FeB-type manganese monoboride
functional: r2SCAN meta-GGA
lattice constant a: 5.482 Å
lattice constant b: 2.957 Å
lattice constant c: 4.107 Å
density: 6.560 g/cm³
mean distance to the nearest neighbour: 1.977 Å
shortest distance from Mn to its first shell of neighbours: 2.156 Å
experiment: a = 5.539, b = 2.962, c = 4.127 Å (single crystal, 295 K, single-crystal X-ray diffraction, on the paper's own axes), density 6.2 g/cm³ (288 K)

tetragonal CdAgCa₂ (space group P4/mmm, #123), using the Ca₂AgIn cell parameters
functional: r2SCAN meta-GGA
mean distance to the nearest neighbour: 3.264 Å
mean distance from the Cd site to its 8 nearest neighbours: 3.264 Å

orthorhombic InGa₅PBi₅ (space group Pmm2, #25)
functional: GGA-PBEsol
remark: metallic, and in good metals electrons carry most of the heat; the lattice part leaves out scattering by electrons, so may be too high
lowest optical phonon at the zone centre (negative if imaginary): 18.45 cm⁻¹
mean lattice thermal conductivity at 300 K: 2.049 W/(m K)
mean lattice thermal conductivity at 300 K with a single isotope of each element: 2.055 W/(m K)

CdZnSn2SbP3 (space group P1), at 8 GPa
functional: r2SCAN meta-GGA
calculated band gap: 0.9 eV